First-principles data

orthorhombic Ga₃As₂Sb [Imm2], (010) face, t_film = 6.2 Å | BLYP+D3(BJ) (remark: doubtful: it includes the strain energy of another functional's geometry) | γ_surf 0.98 J m-2
rhombohedral BAlAsBi [R3m], (11-20) face, t_film = 7.9 Å | DFT-PBEsol | γ_surf 0.74 J m-2
MnP-type PtGe [Pnma], (001) face, t_film = 12.3 Å | SevenNet-l3i5 (machine-learned potential) | γ_surf 0.90 J m-2
orthorhombic Ba₂InBi [Amm2] | DFT-PBE | average volume per atom 42.1 A^3/atom
2H-AlP, Se dopant on a P site (SeP), substituted fraction x = 1/18 | DFT-PBE | calculated largest energy gap near the Fermi level 1.994 eV | calculated electronic gap between occupied and empty levels 0.000 eV [experimental value: undoped AlP (phase not stated): band gap 2.45 eV (approximate)]
rhombohedral Ga₅As₄Sb [R3m], (11-20) face, t_film = 6.2 Å | AM05 | electron affinity 4.48 eV
tetragonal La₄BiSb [I4mm], (100) face, t_film = 4.7 Å | DFT-PBE | mean nearest-neighbour distance 3.248 Å | extent of the slab's atomic coordinates along the surface normal 3.065 Å | separation of the closest pair of atoms 3.201 Å
monoclinic Ta₂WMoC₄ [C2], P dopant on a C site (PC) (next to 2 Mo, 3 Ta and 1 W), substituted fraction x = 1/12 | DFT-r2SCAN | density of electronic states g(E) within roughly 0.4 eV on either side of the Fermi level 0.470 states/eV per atom
hexagonal Ca₃Ag₃As₂P [P-62m] | HSEsol (remark: doubtful: it includes the strain energy of another functional's geometry) | mixing energy relative to CaAgAs and CaAgP in the P-62m structure 6.238 meV per atom
trigonal Ga₃PAsSb [P3m1], (11-20) face, t_film = 8.1 Å | HSEsol | electron affinity 3.91 eV
L12 MnPt₃ [Pm-3m], (111) face, t_film = 20.1 Å | DFT-PBEsol | γ_surf 2.01 J m-2
TiNbB2 [Pmn21], (100) surface, 6.2 Å film | DFT-PBE | mean nearest-neighbour distance 2.028 Å | extent of the slab's atomic coordinates along the surface normal 4.688 Å | separation of the closest pair of atoms 1.734 Å
Li, (110) slab, ~11 Å thick, outermost Li replaced by Mg | DFT-PBEsol | density of electronic states g(E) within roughly 0.2 eV on either side of the Fermi level 0.541 states/eV per atom
SnGeSe4 [C2/m], sheet, 1 layer | r2SCAN+rVV10 | electron affinity 5.60 eV
monoclinic Rb₂CaHfSe₄ [C2/m], (010) face, t_film = 6.1 Å | DFT-PBEsol | work function 3.77 eV
trigonal Ag₉Ga₂Sn [P-3m1] | optB86b-vdW | density of electronic states g(E) within roughly 0.4 eV on either side of the Fermi level 0.318 states/eV per atom
rhombohedral La₄HfTi₃O₁₄ [R-3m] | DFT-r2SCAN (remark: doubtful) | effective mass of electrons 1.11 m0
orthorhombic Ru₂Cl₃Br₃ [Amm2] | rVV10 (remark: doubtful) | density of electronic states g(E) within roughly 0.4 eV on either side of the Fermi level 0.602 states/eV per atom
rhombohedral In₂CTe [R3m], As dopant on a C site (AsC), substituted fraction x = 1/7 | WC (remark: doubtful: it includes the strain energy of another functional's geometry) | substitutional energy -2.76 eV
orthorhombic Ti₄VN₅ [Immm], (001) face, t_film = 7.4 Å | DFT-r2SCAN | density of electronic states g(E) within roughly 0.2 eV on either side of the Fermi level 0.672 states/eV per atom
hexagonal HfNbCN [P-6m2], neutral Hf-site vacancy (VHf), 32 atoms per supercell, pure elements as reference | DFT-PBEsol | ΔE_f 5.37 eV
trigonal GaBBi₂ [P3m1] | DFT-PBEsol | density of electronic states g(E) within roughly 0.4 eV on either side of the Fermi level 0.243 states/eV per atom
hexagonal HfZrN₂ [P-6m2], (11-20) face, t_film = 7.9 Å | DFT-PBE | γ_surf 2.46 J m-2
tetragonal Ni₃Si [P4/mmm], biaxially strained by +2% in the (001) plane | MS2 | density of electronic states g(E) within roughly 0.4 eV on either side of the Fermi level 0.556 states/eV per atom
monoclinic CoPdSi₂ [P2₁], (100) face, t_film = 13.8 Å | DFT-PBEsol | mean nearest-neighbour distance 2.363 Å | extent of the slab's atomic coordinates along the surface normal 12.22 Å | separation of the closest pair of atoms 2.284 Å
trigonal Si₂CGe [P3m1], neutral Si-site vacancy (VSi) (site 4 of 6), 36-atom supercell | DFT (LDA) | density of electronic states g(E) within roughly 0.4 eV on either side of the Fermi level 0.161 states/eV per atom
monoclinic AlGa₃P₂As₂ [Pm] | GFN1-xTB (tight binding) | aggregate shear-wave velocity V_S 2.857 km s⁻¹ | Debye temperature from elastic constants 334.1 K
orthorhombic Si₃GeSn₂ [Imm2] | DFT-PBEsol | average volume per atom 24.9 A^3/atom
CdZnMoWO8 [P2] | DFT-PBE (remark: doubtful: it includes the strain energy of another functional's geometry) | E_form -1.80 eV atom⁻¹
tetragonal Fe₃Ni₂ [P4/mmm], Co dopant on a Fe site (CoFe) (site 3 of 4), 8.33% Co-doped | DFT-PBEsol (remark: doubtful) | density of electronic states g(E) within roughly 0.4 eV on either side of the Fermi level 0.880 states/eV per atom | spin polarisation near the Fermi level -21.53 % | net spin magnetic moment per cell 33.67 μ_B
RbC8 [P6/mmm] | DFT (LDA) (remark: without LO-TO splitting) | highest optical phonon frequency at Γ 1396 1/cm [experimental value: RbC8 (Fddd): highest zone-centre phonon 1490 cm⁻¹ (4 K, Raman)]
tetragonal NaBH₄ [P4₂/nmc], (001) face, t_film = 5.8 Å | DFT-HSE06 | calculated bandgap energy 6.90 eV